DFT results

PBE+D3(BJ) run on Bi2S3, sheet, two layers, parallel, S over S finished: calculated band gap = 0.99 eV
EAM (force field) run on PtAg4 [R-3m] finished: volume = 16.3 Å³/atom
GLLB-SC run on GeBrI, sheet, two layers, turned 180°, I over I finished: calculated band gap = 3.25 eV
MACE-MPA-0 (machine-learned potential) run on AlGaCO [R3m], superlattice period 4 + 4 finished: formation energy = -0.86 eV/atom
r2SCAN+SOC run on SnPbGe2P2As2 [Cm], 1 + 1 superlattice (remark: doubtful: it includes the strain energy of another functional's geometry) finished: formation energy = 0.09 eV/atom
PBE+D3(BJ) run on WSSe, nanosheet, bilayer, one layer rotated by 180°, Se directly above W (remark: doubtful) finished: ionization potential = 5.68 eV
DFT-LDA run on BaSrZrSnO₆ [Pmm2], superlattice period 2 + 2 (remark: doubtful: it includes the strain energy of another functional's geometry) finished: formation energy = -3.11 eV/atom
DFT (PBE) run on FeCo₂Ni [P4/mmm] finished: density of states within about 0.4 eV of the Fermi level = 0.907 states/eV per atom, spin polarisation near the Fermi level = -53.41 %, largest spin moment on one atom = 2.648 μB
DFT (PBEsol) run on HfNbVTiSi₈ [Cm], superlattice period 1 + 1 finished: density = 5.740 g/cm³, mean distance to the nearest neighbour = 2.484 Å, lattice constant a = 13.59 Å, lattice constant b = 3.539 Å, lattice constant c = 7.158 Å, β of the conventional cell = 90.05 °
PBE+D3(BJ) run on Ga₂TeSe, nanosheet, bilayer, parallel stacking, Te over Se (remark: doubtful) finished: electron affinity = 4.54 eV
DFT (PBEsol) run on AgPtCuAl [P4/mmm], superlattice period 1 + 1 finished: density of states within about 0.4 eV of the Fermi level = 0.292 states/eV per atom
PET-OMAD-S+D3(BJ) (machine-learned potential) run on BiSbSTe₂, nanosheet, bilayer, one layer rotated by 180°, Te directly above S finished: binding energy of the two layers = 0.650 J/m²
MACE-MPA-0 (machine-learned potential) run on Hf₄Pt₂AlGa [Pmmm], superlattice period 1 + 1 finished: shear modulus (Hill average) = 47.90 GPa, Young's modulus (Hill average) = 129.0 GPa, Poisson's ratio (Hill average) = 0.346, longitudinal speed of sound in a polycrystal = 3.868 km/s, transverse speed of sound in a polycrystal = 1.875 km/s, elastic Debye temperature = 238.1 K
MACE-MPA-0 (machine-learned potential) run on PdRuCo₈ [P2/c], superlattice period 2 + 2 finished: shear modulus (Hill average) = 96.99 GPa, Young's modulus (Hill average) = 248.7 GPa, Poisson's ratio (Hill average) = 0.282, longitudinal speed of sound in a polycrystal = 5.786 km/s, transverse speed of sound in a polycrystal = 3.187 km/s, elastic Debye temperature = 464.4 K
DFT (PBEsol) run on NaAgAu₂O₂ [Cmme], superlattice period 2 + 2 finished: mean distance from Na to its 2 nearest neighbours = 2.190 Å
DFT-LDA run on MoTe₂, nanosheet, bilayer, one layer rotated by 180°, Te at the hollow site finished: electron affinity = 4.05 eV
DFT (PBEsol) run on BaSrNbTiO₆ [P4/mmm], superlattice period 2 + 2 finished: density = 5.994 g/cm³, mean distance to the nearest neighbour = 2.144 Å, lattice constant a = 4.001 Å, lattice constant c = 15.98 Å, mean distance from Sr to its 12 nearest neighbours = 2.807 Å, mean distance from Ba to its 12 nearest neighbours = 2.852 Å
rigid-ion Morse (force field) run on BaSrZrTiO₆ [Pm], superlattice period 1 + 1 (remark: doubtful) finished: elastic Debye temperature = 585.3 K
HSE06 hybrid DFT run on WSeTe, sheet, two layers, turned 180°, Te over Se (remark: doubtful) finished: electron affinity = 4.41 eV
DFT-LDA run on Bi₂Se₂Te, nanosheet, double layer, interlayer rotation 180°, Se–Se eclipsed across the interface finished: electron affinity = 5.06 eV
rev-vdW-DF2 run on GeBi₂Te₄, nanosheet, bilayer, parallel stacking, Te over Bi finished: ionization potential = 5.13 eV
rVV10 run on NbS2, sheet, two layers, parallel, S over S finished: density of states within about 0.2 eV of the Fermi level = 0.640 states/eV per atom, binding energy of the two layers = 0.329 J/m²
DFT (PBE) run on WMoCo₆ [P6̄m2] finished: magnetic moment = 0.23 μB/atom
DFT (PBE) run on Pt finished: volume = 15.6 Å³/atom [lab value: volume 15.09 Å³/atom (diffraction)]